Calculated properties

GGA-PBEsol run on YNi2GeP (space group No. 107), using the YRu2GeP cell parameters finished: electronic density of states near the Fermi level (within about 0.2 eV) = 0.465 states/eV per atom, polarization-averaged intraband plasma energy = 4.720 eV, ab-plane unscreened plasma frequency = 4.155 eV, ωp ∥ c = 5.683 eV, directionally averaged resistivity–mean free path product = 12.73 10⁻¹⁶ Ω m², basal-plane ρλ = 15.14 10⁻¹⁶ Ω m²
r2SCAN meta-GGA run on ordered In0.75Ga0.25Sb (space group No. 121) finished: isotropic shear modulus μ (Hill approximation) = 24.90 GPa, Young's modulus (Voigt–Reuss–Hill average) = 63.31 GPa, C11 = 68.70 GPa, C12 = 34.67 GPa, C13 = 34.92 GPa, C33 = 68.94 GPa
GGA-PBEsol run on ordered Cd0.5Zn0.5Se0.5Te0.5 (space group No. 156), (0001) in-plane biaxial strain of -4.5% finished: cell volume per atom = 26.4 A^3/atom
r²SCAN+rVV10 run on PtNi3 (space group R-3m) finished: electronic density of states near the Fermi level (within about 0.4 eV) = 1.122 states/eV per atom, spin polarization ratio near the Fermi energy = -71.77 %, max. atomic spin moment ms = 0.899 Bohr magnetons
r2SCAN meta-GGA run on β-Co2As2O7 (space group No. 12), P = 10 GPa (remark: without LO-TO splitting) finished: highest phonon wavenumber at q = 0 (without LO–TO splitting) = 1055 cm⁻¹
DFT-LDA run on ordered Ba0.5Sr0.5PdGe3 (space group No. 38) finished: electronic density of states near the Fermi level (within about 0.4 eV) = 0.330 states/eV per atom, formation energy referenced to the I4mm phases of BaPdGe3 and SrPdGe3 = 2.006 meV atom⁻¹
optB88-vdW run on SrPtGa2Si (space group No. 107) finished: formation enthalpy = -0.69 eV per atom
GGA-PBEsol run on ordered Mg0.4Cd0.2Zn0.4Se (space group No. 119) (remark: without LO-TO splitting) finished: highest phonon wavenumber at q = 0 (without LO–TO splitting) = 333 cm⁻¹
HSE06 hybrid DFT run on Al2SeS (space group P2/m) finished: calculated minimum direct energy gap = 2.419 eV
HSE06 hybrid DFT run on CsBrF6 (space group No. 166) finished: cell volume per atom = 19.5 A^3/atom; vs expt.: CsBrF6 (R-3): volume = 17.48 Å³/atom (diffraction)
PET-OMat-S (machine-learned potential) run on Rh4CuAl5 (space group No. 123) finished: bulk modulus K = 169 GPa
HSE06 hybrid DFT run on Mg2Mn5STe6 (space group No. 160) (remark: not the ground state) finished: magnetic moment per atom = 1.79 Bohr magnetons per atom